Computed values

[PBE] InGaAlSb3 (space group P3m1, trigonal): cell volume per atom = 32.2 Å³ per atom
[PET-MAD-S 1.6 (machine-learned potential)] PdAg3Cu2Sn2 (space group Pm, monoclinic), -1% (100) biaxial strain: cell volume per atom = 16.7 Å³ per atom
[optB86b-vdW] antiperovskite Sr3SnO (space group Pm-3m, cubic): cell volume per atom = 26.9 Å³ per atom
[PBEsol] cubic K3Bi: cell volume per atom = 38.9 Å³ per atom [observed: K3Bi (P63/mmc): volume 45.17 Å³/atom (diffraction)]
[SevenNet-l3i5 (machine-learned potential)] WMo3 (space group Cmmm, orthorhombic): cell volume per atom = 16.0 Å³ per atom
[GFN1-xTB (tight binding)] HfSi5N8 (space group I-4, tetragonal), under uniaxial strain of +0.8% in the [001] direction: cell volume per atom = 11.1 Å³ per atom
[PET-MAD-S 1.6 (machine-learned potential)] Sn5GeSi4 (space group R3m), +2% biaxial strain in the (11-20) plane: cell volume per atom = 28.1 Å³ per atom
[spline MEAM (force field)] hexagonal close-packed Ti: cell volume per atom = 17.4 Å³ per atom [observed: volume 17.66 Å³/atom (diffraction)]